Formula, Space group, Method, Cell volume per atom [A^3/atom], experiment
Ag, "I4/mmm, tetragonal", PET-OMat-S (machine-learned potential), 17.9, Ag (Fm-3m): volume = 16.87 Å³/atom (diffraction)